Simulation summary

crystal & symmetry & system & method & remark & result & lab value \\
\hline
Fe3IrN & Pm-3m & - & HSE & doubtful: it includes the strain energy of another functional's geometry & E_form 0.00 eV per atom & - \\
Ba4Zr3O10 & I4/mmm & - & HSE & - & calculated Eg 4.69 eV & - \\
tetragonal scheelite BiVO4 & I41/a & -0.8% biaxial strain in the (001) plane & GGA-PBEsol & - & hole effective mass (harmonic mean over directions) 1.190 mₑ; strain energy per atom 1.135 meV atom⁻¹; mean in-plane normal stress in the tension-positive convention -1.823 GPa & - \\
Zr4Li & C2/m & - & r²SCAN & - & E_form 0.13 eV per atom & - \\
MgIrRhAl & F-43m & +1% biaxial strain in the (001) plane & LDA & - & volume 13.7 Å³ per atom & - \\
C8H4As2 & P21/c & at 1.5 GPa & HSE06+D3(BJ) & doubtful: it relaxed to a cell whose proportions differ from the given one's by over 8% & volume 12.9 Å³ per atom & - \\
ordered SrCaSi0.5Ge0.5 & Imma & - & GGA-PBEsol & doubtful: the gap is so narrow that the bands may be inverted & hole effective mass (harmonic mean over directions) 0.267 mₑ & - \\
TaNb2WCo8 & P3m1 & - & GGA-PBEsol & - & N(E) within ~0.4 eV of EF 1.482 states/eV per atom; G_Hill 115.5 GPa; isotropic Young's modulus in the Voigt–Reuss–Hill (VRH) scheme 304.3 GPa; elastic stiffness constant C11 475.0 GPa; elastic stiffness constant C12 190.3 GPa; elastic stiffness constant C13 172.3 GPa & - \\
TiV3SSe7 & Pm & - & HSE06+D3(BJ) & - & maximum spin magnetic moment on a single atom 1.310 μB & - \\
NbNi2Al & P4/mmm & - & r²SCAN & - & volume 12.8 Å³ per atom & - \\
Ni2CuAl4 & R-3m & - & MACE-MPA-0 (machine-learned potential) & without LO-TO splitting & top zone-centre optical mode 338 cm⁻¹ & - \\
SrCaFeGeO6 & P42/mmc & - & HSE & - & total magnetic moment per atom 0.40 Bohr magnetons per atom & - \\
PtTaNbTe6 & Cm & - & vdW-DF-C09 & - & N(E) within ~0.2 eV of EF 0.259 states/eV per atom & - \\
Co2Al5 & P63/mmc & -0.8% biaxial strain in the (11-20) plane & GGA-PBEsol & - & volume 13.3 Å³ per atom & unstrained Co2Al5 (P63/mmc): volume = 13.67 Å³/atom (diffraction) \\
InSnO3 & P-31m & -2.4% biaxial strain in the (0001) plane, other dimensions held & mTASK & - & threshold energy for strong absorption (10 per micrometer) 4.120 eV; reflectivity R(λ = 589 nm) 9.295 %; index of refraction n for 589 nm light 1.877; extinction coefficient at 589 nm 0.000; index of refraction n for 193 nm light 1.874; extinction coefficient at 193 nm 0.644 & - \\
Cs2ZnSi & Cmcm & -2% biaxial strain in the (001) plane & GGA-PBEsol & - & volume 35.2 Å³ per atom & - \\
IrTe6Br3 & R-3c & on the lattice of IrTe6I3 & LDA & - & calculated Eg 1.11 eV & - \\
Ti2PtAl3 & P63/mmc & +3% biaxial strain in the (0001) plane & GGA-PBEsol & - & a-axis length 5.296 angstrom; lattice parameter c 7.902 angstrom; D_calc 6.432 g/cm^3; avg. NN distance rNN 2.618 angstrom; smallest first-neighbour distance of platinum 2.526 angstrom; maximum first-shell bond length around platinum 2.526 angstrom & - \\
La4Ir3Ge & Pmm2 & at 3 GPa & r²SCAN & - & a-axis length 4.149 angstrom; unit-cell parameter b 4.315 angstrom; lattice parameter c 10.71 angstrom; D_calc 10.44 g/cm^3; avg. NN distance rNN 2.823 angstrom; smallest first-neighbour distance of germanium 2.589 angstrom & - \\
TaMn2Ga & P4/mmm & - & r2SCAN+SOC & - & N(E) within ~0.2 eV of EF 0.739 states/eV per atom; maximum spin magnetic moment on a single atom 2.270 μB; maximum on-site orbital magnetic moment (absolute value) 0.038 μB & - \\
VMo2TaSe8 & P3m1 & +1.5% uniaxial strain along [11-20] & SCAN & - & N(E) within ~0.4 eV of EF 0.195 states/eV per atom; spin polarisation of the electronic states near the Fermi level -5.68 %; maximum spin magnetic moment on a single atom 1.176 μB & - \\
BaSrSbBr & R3m & - & GGA-PBEsol & doubtful & average ε∞ 7.067; isotropically averaged refractive index n(λ → ∞) 2.659 & - \\
BeZnSn2As4 & I-4 & - & PET-MAD-S 1.6 (machine-learned potential) & - & bulk modulus B 61 GPa & - \\
Cs2MgGeS4 & I-42m & - & GGA-PBEsol & without LO-TO splitting & top zone-centre optical mode 378 cm⁻¹ & - \\
Fe3In4 & C2/m & at 12 GPa & PBEsol+DMFT & - & largest long-lived d-shell local moment in the paramagnetic state 1.309 μB; highest instantaneous on-site magnetic moment of the d electrons 2.087 μB; effective mass enhancement 3.089 & - \\
MnCo2Zn3 & Cmmm & - & PET-OMat-S (machine-learned potential) & - & volume 12.6 Å³ per atom & - \\
Mn3Fe4Co & P2/m & at 5 GPa & MACE-MPA-0 (machine-learned potential) & - & volume 10.9 Å³ per atom & - \\
Zr4Pt2NiPd & Pm & - & r2SCAN+rVV10 & - & N(E) within ~0.2 eV of EF 0.706 states/eV per atom & - \\
ZnAlInS2Te2 & C2 & - & mBJ & doubtful & me* 0.33 mₑ & - \\
Ba2LaNbO6 & C2/m & - & B1WC & - & calculated lowest direct band-gap energy E_dir 4.612 eV & - \\
Cs2InCl5 & P4/mmm & - & HSE & - & calculated Eg 4.41 eV & - \\
Ga3AlBAs5 & R3m & on the lattice of Ga3AlBP5 & r²SCAN & - & elastic stiffness constant C33 253.4 GPa; elastic stiffness constant C44 47.15 GPa; Poisson's ratio (Voigt–Reuss–Hill average) 0.313; polycrystalline P-wave velocity 6.063 km s⁻¹; transverse sound velocity vt of the polycrystalline aggregate 3.161 km s⁻¹; Debye characteristic temperature from elastic data 397.1 K & - \\